Compound; Space group; System; Theory; Remark; Result; observed
InGaWO6; P-421m; -; r2SCAN meta-GGA; -; harmonic average of the effective mass of holes over crystal directions 1.880 m_e; -
tetragonal V2MoRu3; P4/mmm, No. 123; -; r2SCAN meta-GGA; -; "unit cell dimension a 2.905 Å; length of lattice vector c 9.828 Å"; -
orthorhombic Hf5Ga2Sb; Fmmm, No. 69; neutral Va_Ga center, 32-site supercell, all Δμ = 0 relative to the elemental phases; PET-MAD-S 1.6 (machine-learned potential); -; E_form 2.94 eV; -
orthorhombic YScIr; Pnma, No. 62; -; DFT (PBEsol); -; average volume per atom 21.2 Å3/atom; -
tetragonal Ti5IrGa2; I4/mmm, No. 139; -; HSE06 hybrid DFT; -; calculated bandgap energy 0.00 eV; -
PdNi5; P-6m2; -; MACE-MPA-0 (machine-learned potential); -; "elastic stiffness constant C44 65.32 GPa; isotropic Poisson ratio (VRH) 0.326; polycrystalline P-wave velocity 5.667 km s⁻¹; transverse elastic wave velocity in the polycrystal 2.882 km s⁻¹; Debye temperature from elastic wave velocities 422.0 K"; -
MnFeCo3Ni3; C2/m; -; HSE06 hybrid DFT; doubtful: it includes the strain energy of another functional's geometry; enthalpy of formation -0.14 eV atom⁻¹; -
monoclinic Ir8Rh2Co(001) surface; C2/m, No. 12; d_slab = 11.6 Å; r2SCAN meta-GGA; -; workfunction 4.88 eV; -
Y3RhPd2InSn2; Cm; neutral Pd interstitial, 27-atom cell, from the pure elements; MACE-MPA-0 (machine-learned potential); doubtful: it relaxed to a cell whose proportions differ from the given one's by over 8%; E_form 1.15 eV; -
In3GaSe3S; Pmc21; sheet, 2 layers; r²SCAN-L; doubtful; VBM depth below vacuum 5.87 eV; -
Ti2NbSn; Cmcm; (001) surface, 9.4 Å film; vdW-DF3-opt2; doubtful: it includes the strain energy of another functional's geometry; surface energy γ 1.94 J/m^2; -
hexagonal ZrCoC; P-62m, No. 189; -; SevenNet-0 (machine-learned potential); -; "elastic stiffness constant C11 120.5 GPa; elastic stiffness constant C12 231.5 GPa; elastic stiffness constant C13 163.6 GPa; elastic stiffness constant C33 254.6 GPa; elastic stiffness constant C44 75.16 GPa"; -
tetragonal Sc2PdAg(110) surface; P4/mmm, No. 123; d_slab = 7.0 Å; r²SCAN+D3(BJ)-ATM; -; surface energy γ 1.41 J/m^2; -
hexagonal SrMg3Ag2; P6/mmm, No. 191; -; r2SCAN meta-GGA; -; electronic DOS in a window of about ±0.4 eV centered on the Fermi energy 0.487 states/eV per atom; -
tetragonal Pt2Au(110) surface; I4/mmm, No. 139; d_slab = 9.9 Å; vdW-DF-cx; doubtful: it includes the strain energy of another functional's geometry; surface energy γ 2.08 J/m^2; -
orthorhombic Au3In4Sb2(010) surface; Immm, No. 71; d_slab = 7.0 Å; PET-OMAD-S (machine-learned potential); doubtful: the cell's symmetry or starting geometry may have kept it from a lower structure; surface energy γ 0.53 J/m^2; -
rhombohedral MgIrZn2O6; R3, No. 146; -; HSE06 hybrid DFT; doubtful: the run may have ended in a false, metastable or unconverged electronic or spin state; electronic DOS in a window of about ±0.4 eV centered on the Fermi energy 0.407 states/eV per atom; -
trigonal U2SbN2; P-3m1, No. 164; -; r2SCAN meta-GGA; -; average volume per atom 19.2 Å3/atom; U2SbN2 (I4/mmm): volume = 18.70 Å³/atom (diffraction)
hexagonal Nb4InB2P; P-6m2, No. 187; -; PET-OMAD-S (machine-learned potential); -; average volume per atom 15.1 Å3/atom; -
rhombohedral V4Cr; R-3m, No. 166; -; SevenNet-0 (machine-learned potential); without LO-TO splitting; highest-frequency Γ mode without LO–TO splitting 220 1/cm; -
KCuSe; P63/mmc; (11-20) surface, 4.1 Å film; HSE06 hybrid DFT; -; "⟨dNN⟩ 2.542 Å; extent of the slab's atomic coordinates along the surface normal 3.033 Å; minimum nearest-neighbour distance 2.258 Å"; -
orthorhombic InGa3Se4; Pmm2, No. 25; neutral Va_Se center (site 1 of 4), 32-site supercell; rVV10; -; "mean outward relaxation of the nearest neighbours around the defect 0.091 Å; largest displacement of a host atom 0.550 Å"; -
Sr2CaGa2Ge2; Immm; (010) surface, 9.2 Å film; r²SCAN+SOC; -; electronic DOS in a window of about ±0.2 eV centered on the Fermi energy 0.498 states/eV per atom; -
RhPdAs; P-62m; (10-10) surface, 5.6 Å film; r2SCAN meta-GGA; -; electronic DOS in a window of about ±0.2 eV centered on the Fermi energy 0.400 states/eV per atom; -
monoclinic Ge5Si2; Cm, No. 8; neutral Va_Si center (site 2 of 4), 42-atom supercell, Ge-rich conditions; DFT-LDA; doubtful: it includes the strain energy of another functional's geometry; E_form 2.69 eV; -
hexagonal UIrSn; P-62m, No. 189; neutral Va_U center, 27-site supercell, all Δμ = 0 relative to the elemental phases; r2SCAN meta-GGA; doubtful: it includes the strain energy of another functional's geometry; E_form 2.07 eV; -
pyrite-type lead(IV) oxide; -; Cr_Pb center, 1 in every 8 substituted; DFT (PBEsol); doubtful: the moment doesn't fit the electron count, so bands are partly filled on this k-mesh; calculated E_gap (HOMO-LUMO) 0.000 eV; -
orthorhombic cobalt(II) chromate(110) surface; Cmcm, No. 63; d_slab = 13.4 Å; r²SCAN+rVV10; -; VBM depth below vacuum 5.50 eV; -
orthorhombic Ca2NiCuSn4(010) surface; Amm2, No. 38; d_slab = 4.4 Å; DFT-LDA; doubtful: it includes the strain energy of another functional's geometry; surface energy γ 0.81 J/m^2; -
monoclinic Ga4AlPSb4; Cm, No. 8; -; DFT (PBEsol); -; average volume per atom 27.0 Å3/atom; -
Sn5GeSi4; Cm; neutral Ge-on-Si antisite (next to 4 Sn), 30-atom cell, from the pure elements; r²SCAN+D3(BJ)-ATM; -; E_form -0.22 eV; -
orthorhombic NbW3Mo(010) surface; Fmm2, No. 42; d_slab = 4.5 Å; rev-vdW-DF2; doubtful: it includes the strain energy of another functional's geometry; surface energy γ 3.24 J/m^2; -